Calculations on trigonal KAl(SO4)2 (potassium aluminium sulfate) in P-3, trigonal with HSE yield an average volume per atom of 13 Å^3/atom. Experiment gives KAl(SO4)2 (P321) a volume of 12.72 Å³/atom (diffraction). With r2SCAN0, we obtain for Cs3LuBr6 in R-3 a calculated E_gap of 6.6 eV. With r²SCAN, we obtain for CrFe2GaGe2 in Cmmm a net magnetization of 0.0 μB/atom. Calculations on barite-type barium fluoroberyllate with r²SCAN yield a r2SCAN high-frequency relative permittivity of 2.21. With r²SCAN, we obtain for orthorhombic NiFeB in Fmmm, orthorhombic a crystal density of 7.83 g/cm^3, a formation energy ΔEcp relative to the most competing phases of 55 meV atom⁻¹, a cohesive energy Ec of 5.38 eV atom⁻¹ and a DOS at EF of 0.56 per eV per atom. Calculations on monoclinic AuBi2RbO4 in C2, monoclinic with HSE yield a ΔHf of -0.9 eV atom⁻¹. With DD-r2SCANH with spin-orbit coupling, we obtain for orthorhombic BaAl2S4 (barium thioaluminate) in Cccm, orthorhombic a calculated E_gap of 5.7 eV. In the lab, BaAl2S4 (cubic, Pa-3) shows a band gap of 4.1 eV. With r2SCAN+rVV10, we obtain for Ta14Os2PdSe2 in I4/mmm (no spin) a ΔHf of -0.3 eV atom⁻¹. With r²SCAN, we obtain for orthorhombic YLaF6 in Pmn2_1, orthorhombic an average volume per atom of 13 Å^3/atom. Calculations on monoclinic C2H4O2SeS in Pc, monoclinic with r2SCAN+rVV10 yield a calculated smallest direct gap of 3.51 eV. Calculations on trigonal V6Nb10K10O45 in P-3m1, trigonal with r2SCAN+rVV10 yield a ΔHf of -2.7 eV atom⁻¹. With GGA-PBE, we obtain for trigonal BaWO4 (barium tungstate) in P3_121, trigonal a net magnetization of 0.0 μB/atom. With HSE, we obtain for CuTaF6 in I4/m a calculated smallest direct gap of 2.87 eV. Calculations on MnPd2F6 in Aea2 with r2SCAN+U yield a net magnetization of 0.0 μB/atom. Calculations on orthorhombic SnO2 (stannic oxide) in Imm2, orthorhombic with DD-RSH-CAM with spin-orbit coupling yield a calculated difference between the lowest direct and fundamental band gaps (E_dir − Eg) in DD-RSH-CAM of 0.00 eV. Calculations on tetragonal Pt5ScP in P4/mmm, tetragonal with r²SCAN yield a ΔHf of -0.9 eV atom⁻¹. With r2SCAN fit to orders, mean field, we obtain for hexagonal Ni3Se2S in P6_3/mmc, hexagonal (transition: Néel) a mean-field Néel temperature T_N from energy mapping of 1124 K. Calculations on Co5S4Br2 in Pm with r2SCAN+rVV10 yield a ΔHf of -0.4 eV atom⁻¹. Calculations on orthorhombic Ba2RaCl6 in Immm, orthorhombic with r2SCAN+rVV10 yield a net magnetization of 0.0 μB/atom. Calculations on trigonal AlBiBr4 in P3_1, trigonal with HSE yield a calculated smallest direct gap of 2.03 eV. Calculations on triclinic Tl2RbSbF6 in P1, triclinic with r2SCAN+rVV10 yield an average volume per atom of 20 Å^3/atom. With HSE, we obtain for monoclinic La2ICl2 in C2/m, monoclinic a calculated smallest direct gap of 0.85 eV. Calculations on monoclinic Lu14Na4K5RbO26 in Pm, monoclinic with r2SCANh yield an average volume per atom of 14 Å^3/atom. With r²SCAN, we obtain for monoclinic V2TiLi2O5 in C2/m, monoclinic a crystal density of 4.58 g/cm^3, a formation energy ΔEcp relative to the most competing phases of -6 meV atom⁻¹ and a cohesive energy Ec of 5.80 eV atom⁻¹.